First-principles data

β-cristobalite SiO₂ [I4̄2d] / GGA-PBEsol / cell volume per atom: 15.1 A^3/atom; vs experiment: SiO2 (P3221): volume 12.56 Å³/atom (diffraction)
orthorhombic Si₇C [Pmm2], uniaxial strain ε = -1.2% along [010] / DFT-LDA / cell volume per atom: 16.8 A^3/atom
monoclinic NaH₂I [P2₁/m] / SCAN+rVV10 / cell volume per atom: 23.2 A^3/atom
cubic ZrRu₃C [Pm3̄m] / optB86b-vdW / cell volume per atom: 13.5 A^3/atom
rhombohedral Hf₃O [R3̄c] / GGA-PBEsol / cell volume per atom: 16.8 A^3/atom
monoclinic P₂Se [P2₁/m] / r²SCAN+rVV10 / cell volume per atom: 21.3 A^3/atom
tetragonal Zn₆S₃Se₂Te [P4̄m2] / PET-OMat-S (machine-learned potential) / cell volume per atom: 22.8 A^3/atom
In2Al3As5 [Imm2] / PET-MAD-S 1.6 (machine-learned potential) / cell volume per atom: 24.9 A^3/atom
wurtzite CdS [P6₃mc], uniaxial strain ε = +3% along [0001] / optB88-vdW / cell volume per atom: 26.1 A^3/atom; vs experiment: unstrained CdS (P63mc): volume 25.12 Å³/atom (diffraction)
hexagonal NaSnN [P6₃mc] / r²SCAN+rVV10 / cell volume per atom: 17.2 A^3/atom; vs experiment: volume 17.44 Å³/atom (220 K, diffraction)
α-NaFeO2-type SrHfN₂, biaxial ε∥ = +1%, (0001) plane / DFT-LDA / cell volume per atom: 13.9 A^3/atom
cubic Cs₃NaSe [Pm3̄m] / GGA-PBEsol / cell volume per atom: 67.1 A^3/atom
Tl4SbAsBi2 [I-4] / N12 / cell volume per atom: 37.8 A^3/atom
trigonal GaAl₂PAs₂ [P3m1], biaxial ε∥ = -1.2%, (0001) plane / r²SCAN / cell volume per atom: 21.6 A^3/atom
rhombohedral InBP₂ [R3m], uniaxial strain ε = +1.2% along [11̄00] / r²SCAN / cell volume per atom: 18.4 A^3/atom
B2 RuAl / HSE / cell volume per atom: 13.1 A^3/atom; vs experiment: volume 13.39 Å³/atom (diffraction)
tetragonal Sc₃Cu₂Zn [P4/mmm] / r²SCAN / cell volume per atom: 17.5 A^3/atom
Au2AgCu2Sn [P-4m2] / r²SCAN / cell volume per atom: 19.1 A^3/atom
tetragonal V₈Pd [I4/mmm] / r²SCAN+SOC / cell volume per atom: 13.4 A^3/atom
monoclinic Y₂B₂O₄SeS [Cm] / r²SCAN / cell volume per atom: 18.9 A^3/atom
Ag2Zn2AlGaS6 [P1] / r²SCAN50 / cell volume per atom: 20.7 A^3/atom
orthorhombic SrAuP [Cmcm] / PET-OMat-S (machine-learned potential) / cell volume per atom: 23.6 A^3/atom
orthorhombic La₂IrPd [Amm2] / HISS / cell volume per atom: 24.7 A^3/atom
LaCu2Si3 [P6/mmm] / r²SCAN / cell volume per atom: 16.1 A^3/atom
monoclinic LuScIn₄S₈ [C2/m], biaxial ε∥ = -3%, (010) plane / HSE / cell volume per atom: 23.4 A^3/atom
Pd3Au [I4/mmm], at 8 GPa / optB88-vdW / cell volume per atom: 15.4 A^3/atom
trigonal YAl₂Ge₂ [P3̄m1] / GGA-PBEsol / cell volume per atom: 20.3 A^3/atom; vs experiment: volume 20.52 Å³/atom (diffraction)
hexagonal TiZn₂ [P6̄2m] / r²SCAN+SOC / cell volume per atom: 14.8 A^3/atom; vs experiment: TiZn2 (P63/mmc): volume 15.19 Å³/atom (diffraction)
orthorhombic AgIn₂Sn₂ [Fmm2] / PET-OMAD-S (machine-learned potential) / cell volume per atom: 23.7 A^3/atom
beta-BaZrP₂O₈ / r²SCAN / cell volume per atom: 15.1 A^3/atom
monoclinic Rb₂BaThTe₄ [P2/m] / r²SCAN / cell volume per atom: 43.3 A^3/atom
Mg2SiTe4 [I-42m] / vdW-DF / cell volume per atom: 36.7 A^3/atom